Simulation summary

tetragonal AgCu8 [I4/mmm, tetragonal] by EAM (force field) -> shear modulus (Hill average) 31.76 GPa, Young's modulus (Hill average) 87.36 GPa, elastic constant C11 155.6 GPa, elastic constant C12 67.50 GPa, elastic constant C13 117.8 GPa, elastic constant C33 183.3 GPa
orthorhombic PdSiTe [Pca21, orthorhombic] by SOGGA -> elastic Debye temperature 327.9 K
zinc-blende SrO [F-43m] by optB88-vdW -> shear modulus (Hill average) 11.98 GPa, Young's modulus (Hill average) 33.92 GPa, energy relative to the rocksalt structure 247.6 meV/atom, transverse speed of sound in a polycrystal 1.746 km/s, elastic Debye temperature 210.8 K [measured: SrO (cubic, Fm-3m): shear modulus = 59 GPa (polycrystal, 293 K), Young's modulus = 143 GPa (polycrystal, 293 K, isotropic average from single-crystal data); SrO (rock salt, Fm-3m): transverse speed of sound = 3.43 km/s (single crystal, 300 K, Hill average from single-crystal constants, ultrasonic pulse), Debye temperature = 446 K (calorimetric, from very high temperature heat capacity)]
Sn2CdO2I2 [C2/m] by HSE -> calculated band gap 2.32 eV
InGaP2 [P3m1], +1.5% biaxial strain in the (0001) plane by r²SCAN -> mean electron mass 0.11 electron masses [measured: InGaP2 (alloy, F-43m): electron mass = 0.092 m_e (film, optically detected cyclotron resonance)]
cubic gold [Fm-3m, cubic], -0.75% biaxial strain in the (111) plane by GGA-PBEsol (remark: doubtful: two programs disagree under PBEsol) -> reflectance at 589 nm 65.60 %, refractive index at 589 nm 1.034, extinction coefficient at 589 nm 2.808, refractive index at 193 nm 1.595 [measured: unstrained Au (Fm-3m): refractive index = 0.21 (at 600 nm, 298 K, bulk sample)]
rhombohedral strontium dibromide [R-3m, rhombohedral] by r²SCAN -> mean electron mass 0.35 electron masses
Cs2SrSnGeS4 [Cm] by r²SCAN -> mean electron mass 0.49 electron masses
cinnabar (mercury(II) sulfide) [P3221, trigonal] by DFT-LDA -> bulk modulus 35 GPa [measured: bulk modulus = 19.4 GPa (powder, high-pressure X-ray diffraction to 20 GPa)]
tetragonal LiNaTe2Zn [I-4m2, tetragonal] by GGA-PBEsol -> energy of formation -0.70 eV per atom
monoclinic Ag5As2CuS8 [C2, monoclinic], at 1.5 GPa by HSE -> lattice constant a 8.043 Å, lattice constant b 10.65 Å, lattice constant c 8.054 Å, density 4.857 g/cm³, mean distance to the nearest neighbour 2.296 Å, shortest distance from As to its first shell of neighbours 2.163 Å
triclinic C34H20F4O2 [P-1, triclinic], at 3 GPa by HSE06+D3(BJ) (remark: doubtful) -> hole mass (harmonic mean over directions) 1.600 m_e
BaSr2O3 [C2/c] by HSE -> volume 18.5 Å³ per atom
hexagonal Co4CuNi [P-6, hexagonal] by HSE -> density of states within about 0.2 eV of the Fermi level 0.356 states/eV per atom, spin polarisation near the Fermi level -36.67 %, largest spin moment on one atom 2.145 μB
tetragonal AlInNi2Ta2 [P-4m2, tetragonal], on the lattice of Ta2Pt2AlIn by HSE -> mean distance to the nearest neighbour 2.636 Å, mean distance from the Ni site to its 8 nearest neighbours 2.650 Å
rhombohedral Al3As6Ga4P [R3m, rhombohedral] by SCAN (remark: doubtful: it includes the strain energy of another functional's geometry) -> energy of formation -0.49 eV per atom
hexagonal AcCsSe2 [P63/mmc, hexagonal] by SCAN+rVV10 -> volume 38.0 Å³ per atom
monoclinic AlIn2P3 [C2/m, monoclinic], +1.5% biaxial strain in the (001) plane by r²SCAN -> density of states within about 0.2 eV of the Fermi level 0.307 states/eV per atom, energy relative to the unstrained cell 3.020 meV/atom, mean in-plane stress, positive in tension 1.563 GPa
post-aragonite CaCO3 [Pmmn], at 6 GPa by rMGGAC (remark: doubtful: the run may have ended in a false, metastable or unconverged electronic or spin state) -> calculated band gap 5.18 eV
tetragonal Cl5Cs2In [P4/mmm, tetragonal] by HSE -> calculated band gap 4.41 eV
orthorhombic CoPt2Si [Fmmm, orthorhombic] by v2-sregTM -> density of states within about 0.2 eV of the Fermi level 0.492 states/eV per atom, spin polarisation near the Fermi level -30.64 %, largest spin moment on one atom 1.347 μB
UCdO4 [R-3m], +4.5% biaxial strain in the (0001) plane by PBEsol+D3(BJ) (remark: without LO-TO splitting) -> top optical phonon 674 cm⁻¹
RuCu3Al5 [I-4m2] by PET-OMat-S (machine-learned potential) -> bulk modulus 109 GPa
orthorhombic SSe2TeZn4 [Pmm2, orthorhombic] by WC -> calculated smallest direct gap 0.964 eV
tetragonal Cd2HgS2Te [I-4m2, tetragonal] by HSE -> calculated smallest direct gap 1.054 eV
Bi2AlS4I [C2/m], -2% biaxial strain in the (001) plane by r²SCAN -> volume 25.9 Å³ per atom
rock-salt yttrium(III) nitride [Fm-3m, cubic], +2% uniaxial strain along [001] by DFT-LDA -> volume 14.2 Å³ per atom [measured: unstrained YN (Fm-3m): volume = 14.65 Å³/atom (diffraction)]
hexagonal Hf2NSc [P63/mmc, hexagonal] by PET-OMat-S (machine-learned potential) -> energy of formation -0.90 eV per atom
KAuSe2 [P4/mbm] by DD-r²SCANH -> calculated smallest direct gap 2.019 eV
tetragonal HgLa2O2PdSb2 [P-4m2, tetragonal] by HSE -> calculated band gap 0.00 eV
orthorhombic CMn2 [Pnnm, orthorhombic], spins parallel by GGA-PBEsol -> net moment 0.93 μB per atom
tetragonal GaNb2 [I4/mmm, tetragonal] by HSE -> density of states within about 0.2 eV of the Fermi level 0.707 states/eV per atom, mean Fermi velocity 3.308 10⁵ m/s